Simulation summary

With DFT (PBEsol), we obtain for 15R-ZnS [R3m] (at 3 GPa) (remark: without LO-TO splitting) a highest optical phonon frequency at Γ of 353 cm⁻¹. In the lab, ZnS (F-43m) at ambient pressure shows a highest zone-centre phonon of 278 cm⁻¹ (at 16 K, by Raman scattering).
Calculations on scrutinyite (lead dioxide) (+1% isotropic strain within the (100) plane) with DFT (PBEsol) (remark: without LO-TO splitting) yield a highest optical phonon frequency at Γ of 593 cm⁻¹. Measurements on unstrained PbO2 (P42/mnm) find a highest zone-centre phonon of 653 cm⁻¹ (Raman).
Calculations on CHf$_{2}$N$_{2}$Nb [Imm2, #44] with PET-MAD-S 1.6 (machine-learned potential) (remark: without LO-TO splitting) yield a highest optical phonon frequency at Γ of 611 cm⁻¹.
With DFT-LDA, we obtain for zirconium ditelluride [P-3m1, #164] (+2% isotropic strain within the (0001) plane) (remark: without LO-TO splitting) a highest optical phonon frequency at Γ of 216 cm⁻¹.
Calculations on CuNb [P-6m2, #187] with MACE-MPA-0 (machine-learned potential) (remark: without LO-TO splitting) yield a highest optical phonon frequency at Γ of 193 cm⁻¹.
Calculations on sulfur [P3$_{1}$21, #152] (at p = 1.5 GPa) with SevenNet-l3i5+D3(BJ) (machine-learned potential) (remark: without LO-TO splitting) yield a highest optical phonon frequency at Γ of 483 cm⁻¹. In the lab, S (Fddd) at ambient pressure shows a highest zone-centre phonon of 477 cm⁻¹ (the highest of the modes with A_g symmetry, below 20 K, by vibrational spectroscopy).
Calculations on ordered Sn$_{0.25}$Si$_{0.25}$Ge$_{0.5}$ [Pmm2, #25] (at p = 1 GPa) with PET-MAD-S 1.6 (machine-learned potential) (remark: without LO-TO splitting) yield a highest optical phonon frequency at Γ of 366 cm⁻¹.
With rigid-ion Morse (force field), we obtain for BaFe$_{2}$O$_{6}$Zr [P4/mmm, #123] (remark: without LO-TO splitting) a highest optical phonon frequency at Γ of 881 cm⁻¹.
Calculations on HfOs [Pm-3m, #221] (+2% (111) biaxial strain, out-of-plane dimension fixed) with MACE-MPA-0 (machine-learned potential) (remark: without LO-TO splitting) yield a highest optical phonon frequency at Γ of 128 cm⁻¹.
Calculations on 1T-tin diselenide (at p = 6 GPa) with PET-OMat-S+D3(BJ) (machine-learned potential) (remark: without LO-TO splitting) yield a highest optical phonon frequency at Γ of 241 cm⁻¹.
Calculations on γ-gallium selenide with r2SCAN+D3(BJ) (remark: without LO-TO splitting) yield a highest optical phonon frequency at Γ of 314 cm⁻¹. In the lab, it shows a highest zone-centre phonon of 307.4 cm⁻¹ (γ, single crystal, 298 K, A1 mode, Raman scattering).
With MACE-MPA-0 (machine-learned potential), we obtain for ScBN2 [P3m1] (remark: without LO-TO splitting) a highest optical phonon frequency at Γ of 959 cm⁻¹.
With DFT (PBEsol), we obtain for GaIn$_{2}$P$_{3}$ [I-4m2, #119] (remark: without LO-TO splitting) a highest optical phonon frequency at Γ of 342 cm⁻¹.
Calculations on ordered Cd$_{0.5}$Zn$_{0.5}$ [P-6m2, #187] with DFT (PBEsol) (remark: without LO-TO splitting) yield a highest optical phonon frequency at Γ of 157 cm⁻¹.
Calculations on titanium dioxide [P4$_{2}$/nmc, #137] with DFT-LDA (remark: without LO-TO splitting) yield a highest optical phonon frequency at Γ of 702 cm⁻¹. Experiment gives TiO2 (rutile, P42/mnm) a highest zone-centre phonon of 826 cm⁻¹ (single crystal, B2g mode).
With MACE-MPA-0 (machine-learned potential), we obtain for CdO$_{7}$Zn$_{6}$ [Imm2, #44] (remark: without LO-TO splitting) a highest optical phonon frequency at Γ of 514 cm⁻¹.